- cubic InTcSc2 in #225: LDA mass density 6.97 g/cm^3, DOS at E_F 0.49 per eV per atom
- tetragonal PbLi2GeO4 in #121: r²SCAN (remark: without LO-TO splitting) maximum zone-center phonon frequency (no LO-TO splitting) 720 1/cm
- monoclinic Si17N21 in #12: r²SCAN average electron effective mass 1.78 m_0
- orthorhombic Au3Si in #62: r²SCAN atomic volume 17.5 Å³/atom
- hexagonal AlTi2B2 in #194: r²SCAN computed E_g 0.00 eV
- Nb2CS MAX phase in P63/mmc: r²SCAN E_f -0.89 eV per atom
- tetragonal ZnLiKO2 in #119: r2SCAN+rVV10 computed E_g 2.81 eV
- triclinic PbSr2Na2O5 in #2: r²SCAN mass density 5.54 g/cm^3, energy relative to the most stable decomposition products 29 meV atom⁻¹, cohesive energy (E_coh) 4.33 eV per atom
- orthorhombic Nb3BN in #63: r²SCAN room-temperature resistivity 30.6 μΩ-cm
- AlB2-type CaSi2 in P6/mmm: r²SCAN atomic volume 20.4 Å³/atom [expt.: CaSi2 (P-3m1): volume 22.25 Å³/atom (diffraction)]
- tetragonal BaC4O4 in #140: r²SCAN E_f -1.27 eV per atom
- monoclinic Na2KBP2 in #12: r2SCANh magnetic moment 0.00 μ_B/atom
- rhombohedral TlCsO2 in #166: r²SCAN mass density 8.31 g/cm^3
- monoclinic Ta4AgS8 in #6: r2SCAN+rVV10, from the Fermi surface mean plasma frequency 2.17 eV
- rhombohedral PtBa2I2 in #166: r2SCAN+rVV10 magnetic moment 0.00 μ_B/atom
- orthorhombic ZrRb2O3 in #63: r²SCAN effective hole mass m_h* along the direction of largest mass 37.19 m_0, splitting between the top two valence bands at the VBM 0.21 eV, minimum interband spacing to the next-higher band over near-edge electron states 0.91 eV, closest approach in energy of the top valence band to the next lower band around the VBM 0.04 eV